crystal	space group	case	functional	average volume per atom [A^3/atom]	expt.
LiErSe₂	R3̄m	ε_biax = -1.2% in the (0001) plane	DFT-PBE	23	-
Ni3Sn	Pmmn	-	SevenNet-l3i5 (machine-learned potential)	13	Ni3Sn (Fm-3m): volume 13.37 Å³/atom (diffraction)
Ag₂In₂Bi	Cm	-	PET-OMAD-S (machine-learned potential)	23	-
ZrO2	Pca21	-	PET-MAD-S 1.6 (machine-learned potential)	11	volume 11.28 Å³/atom (diffraction)
h-WO₃	P6/mmm	-	DFT-PBE	15	volume 14.99 Å³/atom (diffraction)
GeSi₃C₄	Cm	ε_biax = -2% in the (001) plane	DFT-PBE	11	-
ZrFe₆Ge₆	P6/mmm	ε_biax = -2.4% in the (112̄0) plane	DFT-r2SCAN	13	unstrained ZrFe6Ge6 (P6/mmm): volume 13.59 Å³/atom (diffraction)
KNaI₂	R3̄m	ε_biax = -1.5% in the (0001) plane	RPBE	43	-
BiCoO2S	Pmm2	-	optB88-vdW	15	-
InN	-	ε_biax = -2.25% in the (112̄0) plane	GFN1-xTB (tight binding)	17	unstrained InN (P63mc): volume 15.39 Å³/atom (diffraction)
Na6CSe	P-6m2	-	DFT-PBEsol	22	-
Ag₂CuSn	Pmn2₁	ε_biax = -2.4% in the (001) plane	DFT-PBE	18	-
ZnCdS₂O₈	Amm2	-	PBEsol+D3(BJ)	11	-
CoNiSnSi	P4mm	-	PET-OMat-S (machine-learned potential)	14	-
SiO₂	I4/mcm	-	optB88-vdW	12	SiO2 (P3221): volume 12.56 Å³/atom (diffraction)
Te3MoO12	P4/mmm	-	PET-OMat-S (machine-learned potential)	14	-